Calculated properties

Calculations on PdNi3Si4 (R3) with LDA yield a DOS within ~0.2 eV of E_F of 0.358 states/eV per atom.
Calculations on L11 NiCu (R-3m) (-1% biaxial strain in the (0001) plane) with WC (remark: doubtful) yield a DOS within ~0.2 eV of E_F of 0.816 states/eV per atom.
With PBEsol, we obtain for La4TiCAs4 (P-6m2, No. 187) (remark: doubtful) a DOS within ~0.2 eV of E_F of 0.334 states/eV per atom.
Calculations on tetragonal dimolybdenum nitride (under uniaxial strain of -1% in the [001] direction) with LDA yield a DOS within ~0.2 eV of E_F of 0.656 states/eV per atom, a ΔE vs. the undeformed cell of 1.212 meV/atom and a uniaxial stress σ (positive in tension) of -3.192 GPa.
With vdW-DF, we obtain for FeSb2 (iron diantimonide) (Pnnm, No. 58) (remark: doubtful) a DOS within ~0.2 eV of E_F of 0.753 states/eV per atom.
With PBE, we obtain for IrCoNi2Si4 (Pm, No. 6) a DOS within ~0.2 eV of E_F of 0.372 states/eV per atom.
With PBE, we obtain for AlB2-type yttrium diboride (P6/mmm, No. 191) ((0001)-plane biaxial strain: +2%) a DOS within ~0.2 eV of E_F of 0.313 states/eV per atom, a ⟨v_F⟩ of 6.042 10⁵ m/s, a ΔE vs. the undeformed cell of 10.98 meV/atom and an average of the two in-plane principal stresses (tension taken as positive) of 7.281 GPa.
With PW91, we obtain for RuSi (ruthenium monosilicide) (P6_3/mmc, No. 194) a DOS within ~0.2 eV of E_F of 0.531 states/eV per atom and a ⟨v_F⟩ of 2.284 10⁵ m/s.
Calculations on ThSbS (P4/nmm, No. 129) with PBEsol (remark: doubtful) yield a DOS within ~0.2 eV of E_F of 0.452 states/eV per atom.
Calculations on PtNi2Al3 (Fmm2, No. 42) (under uniaxial strain of +2.4% in the [100] direction) with r²SCAN yield a DOS within ~0.2 eV of E_F of 0.369 states/eV per atom, a ΔE vs. the undeformed cell of 4.907 meV/atom and a uniaxial stress σ (positive in tension) of 4.869 GPa.
Calculations on ZrMoRu2N2 (P4mm, No. 99) with LDA yield a DOS within ~0.2 eV of E_F of 0.773 states/eV per atom.
With PBE, we obtain for Sr2TiMnO6 (P4/mmm) (remark: not the ground state; doubtful) a DOS within ~0.2 eV of E_F of 0.065 states/eV per atom and a spin polarisation near the Fermi level of 90.82 %.
With PBEsol, we obtain for an atomically thin sheet of FeSe (iron selenide) (under an in-plane biaxial strain of -2%) (remark: doubtful) a DOS within ~0.2 eV of E_F of 0.719 states/eV per atom, a ΔE vs. the undeformed cell of 8.080 meV/atom and an average in-plane stress (tensile positive) of -1.893 N/m.
Calculations on Pb2FeTaO6 (lead iron tantalate) (Pmm2, No. 25) ((010)-plane biaxial strain: -2%) with rSCAN (remark: not the ground state) yield a DOS within ~0.2 eV of E_F of 0.131 states/eV per atom, a spin polarisation near the Fermi level of -66.74 % and a maximum local spin moment of 4.046 μ_B. Experiment gives unstrained Pb2FeTaO6 (alloy, R3m) an ordered moment of 3.08 μB (for Fe, 10 K, neutron powder diffraction).
With revPBE, we obtain for Ti6IrCu (Pm-3, No. 200) a DOS within ~0.2 eV of E_F of 1.340 states/eV per atom.
Calculations on WC (tungsten carbide) (P6_3mc, No. 186) (using the WN cell parameters) with PBE (remark: doubtful) yield a DOS within ~0.2 eV of E_F of 0.234 states/eV per atom and a ⟨v_F⟩ of 3.715 10⁵ m/s.
Calculations on Fe3Co4Pt (I4/mmm, No. 139) with LDA yield a DOS within ~0.2 eV of E_F of 0.921 states/eV per atom, a spin polarisation near the Fermi level of -34.00 % and a maximum local spin moment of 2.701 μ_B.
With PBE+D3+U, we obtain for TmAu (Pm-3m, No. 221) (remark: doubtful: the average over energy may be far from the value at the Fermi level itself, and can even change the other way) a DOS within ~0.2 eV of E_F of 3.979 states/eV per atom, a ⟨v_F⟩ of 1.224 10⁵ m/s and a spin polarisation near the Fermi level of -85.69 %.
Calculations on CaHgBi (F-43m, No. 216) with LDA yield a DOS within ~0.2 eV of E_F of 0.680 states/eV per atom and a ⟨v_F⟩ of 4.793 10⁵ m/s.
With PBE+D3(BJ), we obtain for Li2Ga2Se3Te (P3m1, No. 156) a DOS within ~0.2 eV of E_F of 0.358 states/eV per atom.
With PBEsol, we obtain for HfTa4C5 (tetratantalum hafnium pentacarbide) (R-3m, No. 166) a DOS within ~0.2 eV of E_F of 0.272 states/eV per atom.
Calculations on Ta5NbN3 (Cm, No. 8) with LDA yield a DOS within ~0.2 eV of E_F of 0.352 states/eV per atom.
With PBE, we obtain for CoFe (C2/m, No. 12) a DOS within ~0.2 eV of E_F of 0.735 states/eV per atom, a spin polarisation near the Fermi level of -59.10 % and a maximum local spin moment of 2.697 μ_B. In the lab, Fe0.5Co0.5 (B2, Pm-3m) shows an ordered moment of 3 μB (for Fe, ordered alloy, approximate value, polarised neutron diffraction).
With PBE, we obtain for HfMoNi (Imma, No. 74) ((001)-plane biaxial strain: -1.5%) a DOS within ~0.2 eV of E_F of 1.000 states/eV per atom.
With r²SCAN, we obtain for ZrSiS4 (R-3m, No. 166) a DOS within ~0.2 eV of E_F of 0.461 states/eV per atom.
With r²SCAN, we obtain for HfTiSe4 (Cmmm, No. 65) (under uniaxial strain of +3% in the [100] direction) a DOS within ~0.2 eV of E_F of 0.068 states/eV per atom, a ΔE vs. the undeformed cell of 9.099 meV/atom and a uniaxial stress σ (positive in tension) of 3.966 GPa.
Calculations on WMoN2 (P6_3/mmc, No. 194) ((0001)-plane biaxial strain: +1.5%) with r²SCAN yield a DOS within ~0.2 eV of E_F of 0.336 states/eV per atom and an average of the two in-plane principal stresses (tension taken as positive) of 10.72 GPa.
With PBE+D3(BJ), we obtain for Cu3SbTe4 (R3m, No. 160) (P = 1.5 GPa) a DOS within ~0.2 eV of E_F of 0.531 states/eV per atom.
With WC, we obtain for PdHgPb4 (I422, No. 97) a DOS within ~0.2 eV of E_F of 0.409 states/eV per atom.
Calculations on Ga2CuIn (P4/mmm) with TPSS yield a DOS within ~0.2 eV of E_F of 0.413 states/eV per atom and a ⟨v_F⟩ of 12.10 10⁵ m/s.
Calculations on NbTiCSi (P4/mmm, No. 123) (P = 1.5 GPa) with PBEsol yield a DOS within ~0.2 eV of E_F of 0.445 states/eV per atom and a ⟨v_F⟩ of 4.845 10⁵ m/s.
With PBEsol, we obtain for CoAuGe2 (Pmn2_1, No. 31) (under uniaxial strain of -4.5% in the [100] direction) a DOS within ~0.2 eV of E_F of 0.408 states/eV per atom.